First-principles data

tetragonal AgZnGaS3 (I-42d), (110) surface / DFT (r2SCAN) / surface energy: 0.5 J m-2
Gd2MoO6 (C2/c) / Boltzmann equation in the hybrid HSE06 (remark: without scattering by spins) / anisotropy factor κ_lat(max)/κ_lat(min) at room temperature from the BTE with the HSE06 hybrid functional: 1.36 / lattice thermal conductivity along the least conductive direction at room temperature (BTE, HSE06): 1.99 W m⁻¹ K⁻¹ / HSE06-BTE ⟨κl⟩ at room temperature: 2.26 W m⁻¹ K⁻¹ / average lattice thermal conductivity at room temperature for a grain size of 50 nm (HSE06): 1.7 W m⁻¹ K⁻¹
Na3LaO3 (Pm-3m), gap: own, wavelength: 589, thickness: 500 / DFT (r2SCAN) / theoretical optical absorption edge minus bandgap: 0.17 eV / theoretical Kane energy parameter of the lowest vertical band-to-band transition: 0.38 eV / index of refraction at 589 nm: 1.90 / double refraction for 589 nm light: 0.000
La2MgPtO6 (P21/c), temperature: 900, carriers: electrons, doping: 19 / DFT (r2SCAN) / longitudinal modulus M passed to AMSET: 253 GPa
tetragonal magnesium manganite (MgMn2O4) (I41/amd) / r2SCAN+U / cell volume per atom: 11 Å3/atom [measured: volume = 10.88 Å³/atom (diffraction)]
tetragonal Al2SeS2 (I41md) / r2SCAN+rVV10 / maximum thickness-mode coupling k_t² for longitudinal bulk acoustic waves: 0.6 % / maximum longitudinal piezoelectric strain coefficient: 2.68 pC/N / e33,max: 0.15 C/m2 / maximum effective transverse piezoelectric coefficient e31,f: 0.19 C/m2 / g33,max: 49.5 mV m/N / maximum piezoelectric energy-harvesting FOM (e31,f)²/(ε_0ε_r): 0.7 GPa
hexagonal SrPd2Ag3 (P6/mmm) / DFT (r2SCAN) / bulk modulus B0: 89 GPa
tetragonal CaZr2Rh3 (P4/mmm) / DFT (r2SCAN) / density ρ: 7.84 g/cm³ / signed distance to the hull of all other phases (positive above): 1 meV atom⁻¹ / crystal binding energy relative to isolated atoms: 5.74 eV per atom / D(EF): 0.52 per eV per atom
tetragonal La2CuSb4 (P-4m2), (001) surface / r2SCAN+rVV10 / surface energy: 1.0 J m-2
Ca2RhPtP2 (Pmc21) / a learned potential, Reuss's bound at 300 K, on a structure that the potential relaxed and DFT didn't / Reuss bulk modulus at room temperature from a machine-learning interatomic potential: 91.3 GPa
Ti5N2 (C2/c), (310) surface / DFT (r2SCAN) / workfunction: 3.7 eV
tetragonal tin dioxide (SnO2) (P42/mnm), temperature: 300 / Boltzmann equation in PET-MAD, on a structure that the potential relaxed and DFT didn't / average phonon thermal conductivity at room temperature from Boltzmann transport with an ML potential: 44.96 W m⁻¹ K⁻¹ / MLIP-BTE lattice thermal conductivity κL in the best-conducting direction at room temperature: 59.67 W m⁻¹ K⁻¹ / κL along the lowest-κ direction at room temperature (MLIP, BTE): 37.61 W m⁻¹ K⁻¹ / anisotropy factor κ_lat(max)/κ_lat(min) at room temperature from the BTE with MLIP force constants: 1.59 / directionally averaged lattice thermal conductivity κL of the isotopically pure crystal at room temperature from the phonon BTE with an ML potential: 47.68 W m⁻¹ K⁻¹ / average phonon broadening relative to mode frequency at room temperature from the BTE with a machine-learning force field: 0.67 % [measured: thermal conductivity = 30.3 W/(m K) (ceramic, 311 K, 98% SnO2, bulk density 6.62 g/cm3)]
wolframite-type manganese molybdate (P2/c) / DFT (r2SCAN) / density ρ: 5.32 g/cm³ / signed distance to the hull of all other phases (positive above): -58 meV atom⁻¹ / crystal binding energy relative to isolated atoms: 5.53 eV per atom [measured: MnMoO4 (α, C2/m): density = 4.05 g/cm³ (297 K, pycnometry)]
monoclinic KAuSn (C2/m) / Eliashberg theory (on r2SCAN's linear response, with PBEsol's spin-orbit correction) / λ × mean-squared phonon energy from r2SCAN (SOC correction included, if any): 43 meV² / r2SCAN logarithmically averaged phonon energy ħω_log, with the spin-orbit coupling correction if any: 7.1 meV
hexagonal ZrNiGa (P-62m) / DFT (r2SCAN) / cell volume per atom: 16 Å3/atom
orthorhombic Ba3(CO3)Cl4 (Pnma) / DFT (r2SCAN) / G-modulus: 16 GPa / Young's modulus: 41 GPa
orthorhombic NiMnO2(OH) (Cmc21) / DFT (r2SCAN) / cell volume per atom: 9 Å3/atom
triclinic Ca3Al3N5 (P-1) / DFT (r2SCAN) / formation enthalpy: -1.4 eV per atom
tetragonal CuBe2GaTe4 (I-4), temperature: 600, bands: hse06, carriers: holes, doping: 19 / r2SCAN's bands fitted to HSE06's (with spin-orbit coupling) / energy gap Eg of the band structure used, at the HSE06+SOC level: 1.38 eV
tetragonal V8Ga (I4/mmm) / DFT (r2SCAN) / theoretical band gap Eg: 0.0 eV
NaMgH3 (Pnma) / hybrid DFT (HSE06) / theoretical Eg (direct): 4.58 eV
orthorhombic LiCaAs (Pnma) / DFT (r2SCAN) / clamped-ion permittivity ε∞ computed with the r2SCAN functional: 7.87
BaSrHfZrO6 (F-43m) / hybrid DFT (HSE06) / theoretical Eg (direct): 5.00 eV
monoclinic InGa2P3 (Cc) / r2SCAN+rVV10 / density ρ: 4.42 g/cm³ / signed distance to the hull of all other phases (positive above): 14 meV atom⁻¹ / crystal binding energy relative to isolated atoms: 3.67 eV per atom